DFT results

formula  symmetry  system  theory  remark  result  measured
tetragonal calcium tungstate (CaWO4)  I4_1/amd  -  PBE  -  total (electronic + ionic) dielectric constant 8.9  CaWO4 (I41/a): static permittivity = 10 (ceramic, microwave frequency, sintered 1150 C)
In6PNAs2Sb2  P1  -  PBE  -  heat of formation -0.06 eV atom⁻¹  -
Ag5Cl3Br2  Immm  -  PET-OMAD-S (machine-learned potential)  -  incompressibility 54 GPa  -
trigonal GeSi2  P3m1  -  PET-MAD-S 1.6 (machine-learned potential)  -  heat of formation 0.00 eV atom⁻¹  -
alpha-cobalt  P6_3/mmc  -  PBEsol  -  a-axis lattice constant 2.452 angstrom; unit-cell edge length c 3.961 angstrom; mass density 9.490 g/cm^3; average nearest-neighbor distance 2.434 angstrom; shortest interatomic distance 2.434 angstrom  a = 2.507, c = 4.072 Å (hcp, 298 K), density = 8.9 g/cm³ (α, hexagonal)
anti-CdI2-type dititanium oxide  -  -  r²SCAN  -  near-Fermi-level density of states (DOS, window half-width ≈ 0.2 eV) 0.323 states/eV per atom; average v_F 4.230 10⁵ m/s  -
monoclinic PtRuGeSi  P2_1  (0 0 1)-oriented surface, 9.8 Å film  PBE  -  average nearest-neighbor distance 2.480 angstrom; slab thickness between the outermost nuclei 8.462 angstrom; shortest interatomic distance 2.375 angstrom  -
CuGaSSe  I212121  Zn substituting for Ga, 1 in 8  PET-OMat-S (machine-learned potential)  -  substitutional energy -0.02 eV  -
CrB-type strontium monosilicide  -  (1 0 0)-oriented surface, 9.6 Å film  PBE+D3  doubtful: it includes the strain energy of another functional's geometry  surface energy per unit area 1.03 J m-2  -
ScCu2InO4  P-3m1  N substituting for O (site 2 of 2), 25% N  HSEsol  doubtful  calculated largest gap near E_F 1.932 eV; total spin moment per cell 0.358 μB; maximum local spin moment 0.158 μB  -
trigonal In6As3Sb2P  P31m  -  PBEsol  -  incompressibility 52 GPa  -
rhombohedral Al2CS  R3m  (11-20)-oriented surface, 6.8 Å film  LDA  -  ionization potential 4.10 eV  -
orthorhombic Al2GaAs3  Imm2  (1 0 0)-oriented surface, 6.1 Å film  PBE  -  ionization potential 5.25 eV  -
orthorhombic RuTaTi2O8  Immm  -  PBEsol  -  mass density 6.524 g/cm^3; average nearest-neighbor distance 1.962 angstrom; a-axis lattice constant 5.879 angstrom; lattice parameter b 6.544 angstrom; unit-cell edge length c 6.691 angstrom; average distance from Ru to its 6 nearest neighbors 2.015 angstrom  -
monoclinic BiSbGa2Te6  Pm  nanosheet, 2 layers  PBE+D3(BJ)  doubtful  ionization potential 4.72 eV  -
hexagonal Mn2SbBi  P-6m2  -  PW91  -  near-Fermi-level density of states (DOS, window half-width ≈ 0.2 eV) 0.532 states/eV per atom; spin polarization near the Fermi level 2.15 %; maximum local spin moment 3.365 μB  -
Al2NP  P-4m2  (100) surface, 5.3 Å film  PBEsol+D3  doubtful: the gap is so narrow that the bands may be crossed or inverted  calculated E_g^dir 0.793 eV  -
rhombohedral Al3ScO6  R3  -  PBEsol  -  heat of formation -3.23 eV atom⁻¹  -
monoclinic ordered Zr0.5Ti0.5SnS4  C2/m  neutral vacant Sn site, 24-atom cell, from the pure elements  PBEsol  -  formation enthalpy 2.35 eV  -
trigonal MoSiC2  P3m1  (11-20)-oriented surface, 7.7 Å film  PBEsol  -  near-Fermi-level density of states (DOS, window half-width ≈ 0.2 eV) 0.478 states/eV per atom  -
hexagonal CuBa  P6_3/mmc  Pd replacing Cu (site 2 of 2), 25% Pd  PBE  -  a-axis lattice constant 4.526 angstrom; ⟨d⟩ from the doped site to its 3 NNs 2.613 angstrom; atomic volume change ΔΩ/Ω_0 1.690 %  -
monoclinic ordered Mg0.25Zn0.75O  Cm  -  LDA  -  calculated E_g^dir 1.191 eV  Mg0.25Zn0.75O (alloy, wurtzite, P63mc): band gap = 3.8 eV (film, 300 K, optical absorption)
cubic boron phosphide  -  Ge replacing P, 1 in 16  r²SCAN  -  a-axis lattice constant 4.546 angstrom; ⟨d⟩ from the doped site to its 4 NNs 2.056 angstrom; atomic volume change ΔΩ/Ω_0 0.915 %  -
BSb  F-43m  C substituting for B, 1 in 27  LDA  -  substitutional energy 2.62 eV  -